DFT results

r²SCAN gives Mg₄₁Pr₅ [No. 87] a volume per atom of 24.4 Å3/atom.
r²SCAN gives BIr₄Mg₂Sc₂ [No. 139] a volume per atom of 15.2 Å3/atom.
r²SCAN+rVV10 predicts that C11H19NO [P-1] has a volume per atom of 8.2 Å3/atom.
r²SCAN predicts that Ca3Zn2Ge3 [Cmcm] has a volume per atom of 21.5 Å3/atom.
r²SCAN gives Ce₂N₆Pm₃Pr [No. 12] a volume per atom of 16.6 Å3/atom.
r²SCAN predicts that Ca₂MgPd₄Si₃ [No. 115] has a volume per atom of 18.1 Å3/atom.
r²SCAN gives As₂Pd₇Te [No. 139] a volume per atom of 16.8 Å3/atom.
Experiment gives C6H15ClN4O2 (P1) a volume of 8.69 Å³/atom (293 K, diffraction). r²SCAN+rVV10 gives C6H15ClN4O2 [P1] a volume per atom of 8.3 Å3/atom.
r²SCAN gives BFeNO [No. 26] a volume per atom of 8.0 Å3/atom.
r²SCAN gives MgZr2Zn2 [Cmmm] a volume per atom of 19.1 Å3/atom.
In the lab, B18H16S2 (P21/c) shows a volume of 10.87 Å³/atom (diffraction). r²SCAN+rVV10 gives B₁₈H₁₆S₂ [No. 14] a volume per atom of 10.2 Å3/atom.
r²SCAN gives Al₃SbTi₁₂ [No. 47] a volume per atom of 17.4 Å3/atom.
r²SCAN+U predicts that MnMoO₆Ti [No. 102] has a volume per atom of 10.6 Å3/atom.
r²SCAN gives GeLa₃NiS₇ [No. 1] a volume per atom of 22.9 Å3/atom.
r²SCAN+rVV10 gives Er₂K₂PaS₆ [No. 12] a volume per atom of 27.6 Å3/atom.
r²SCAN predicts that CeSiZn [No. 187] has a volume per atom of 21.6 Å3/atom.
r²SCAN gives Cu₂InY₂ [No. 65] a volume per atom of 21.4 Å3/atom.
r²SCAN predicts that NScSnTi₂ [No. 123] has a volume per atom of 15.7 Å3/atom.
r²SCAN gives La3Rh7Zn2 [R-3m] a volume per atom of 17.9 Å3/atom.
r²SCAN gives MgNi2Si [Pnma] a volume per atom of 13.1 Å3/atom.
r²SCAN+rVV10 gives C14H6CoKN2O8 [I41/a] a volume per atom of 10.3 Å3/atom.
r²SCAN+U+rVV10 predicts that Br₄CsCuRb [No. 4] has a volume per atom of 34.4 Å3/atom.
r²SCAN+U predicts that BaCoNb2O8 [P-1] has a volume per atom of 14.7 Å3/atom.
r²SCAN gives AlAuCu [No. 40] a volume per atom of 14.4 Å3/atom.
r²SCAN+rVV10 gives BiCaLa₂N [No. 123] a volume per atom of 25.5 Å3/atom.
r²SCAN+rVV10 gives C₆H₈N₂O₄S [No. 11] a volume per atom of 9.9 Å3/atom.
r²SCAN gives AsCeOZn [No. 129] a volume per atom of 18.5 Å3/atom.
r²SCAN+rVV10 predicts that C₁₈H₃₂CdN₆O₈ [No. 5] has a volume per atom of 9.2 Å3/atom.
r²SCAN gives Ca₂Ge₃MgRh₄ [No. 115] a volume per atom of 18.0 Å3/atom.
r²SCAN gives Al₅Sc₄Y [No. 123] a volume per atom of 20.0 Å3/atom.
r²SCAN+rVV10 gives ScInTe2 [R-3m] a volume per atom of 30.1 Å3/atom.
r²SCAN gives cubic perovskite CsEuF₃ a volume per atom of 21.8 Å3/atom.